formula & symmetry & system & theory & volume [Å³/atom] & observed \\
\hline
K2NaH3F6 & C2/m & - & PET-MAD-S 1.6 (machine-learned potential) & 14.9 & - \\
MgZn4S4Se & Imm2 & - & r²SCAN & 20.8 & - \\
Sr-Ru-Ga compound SrRu2Ga3 & P6/mmm & - & OFR2 & 18.0 & - \\
V-Rh compound VRh & Cmmm & +0.8% uniaxial strain along [001] & GGA-PBEsol & 13.2 & unstrained VRh (P4/mmm): volume 13.58 Å³/atom (diffraction) \\
Zr2NTe & P63/mmc & - & r²SCAN+SOC & 17.7 & - \\
MgY4Se7 (magnesium yttrium selenide) & Cm & - & r²SCAN & 25.2 & - \\
La2SSeH2 & P-3m1 & - & PBEsol+D3 & 17.8 & - \\
GeSi7 & P3m1 & -1% biaxial strain in the (10-10) plane & GGA-PBEsol & 20.0 & - \\
KAlTe2 (potassium aluminum telluride) & I4/mcm & - & PET-MAD-S 1.6 (machine-learned potential) & 32.5 & - \\
Li2TaNbO6 (lithium tantalum niobium oxide) & R3 & - & LDA & 10.2 & - \\
Sr3ZnN2O & P4/mmm & - & LDA & 17.5 & - \\
Ti3Bi & Pm-3n & - & GGA-PBEsol & 17.9 & - \\